First-principles data

Q: What does revPBE give for layered perovskite Sr$_2$RuO$_4$ (-0.8% biaxial strain in the (001) plane)?
A: The net spin moment is 0.00 μB/atom.

Q: What does GGA-PBE give for NiAs-type CrTe (+2.4% biaxial strain in the (11-20) plane, other dimensions held)?
A: The net spin moment is 1.82 μB/atom.
Measurements on unstrained CrTe (P63/mmc) find a saturation moment per atom of 1.25 μB (0 K).

Task: estimate the GGA-PBEsol result for NiPt (R$\bar{3}$m, rhombohedral).
Answer: net spin moment 0.50 μB/atom
In the lab, Ni0.5Pt0.5 (alloy, Fm-3m) shows a saturation moment per atom of 0.22 μB (average moment per atom).

Task: estimate the DFT-LDA result for CoRu$_3$GeSi$_3$ (Pm, monoclinic).
Answer: net spin moment 0.02 μB/atom

Task: estimate the DFT-LDA result for GdIr$_3$ (Pm$\bar{3}$m, cubic).
Answer: net spin moment 1.76 μB/atom

Task: estimate the GGA-PBEsol result for TiYLu$_2$O$_6$ (R32, rhombohedral).
Answer: net spin moment 0.10 μB/atom

Task: estimate the r²SCAN result for Cs4Rb2Mn2O7 (P21/c).
Answer: net spin moment 0.40 μB/atom

Q: What does WC give for FeCoPtNi (Pmmm, orthorhombic) (+4.5% shear strain between [010] and [100])?
A: The net spin moment is 1.38 μB/atom.
When unstrained Fe0.25Co0.25Ni0.25Pt0.25 (alloy, Fm-3m) is measured, the saturation moment per atom is 1.456 μB (50 K, isothermal magnetization curve).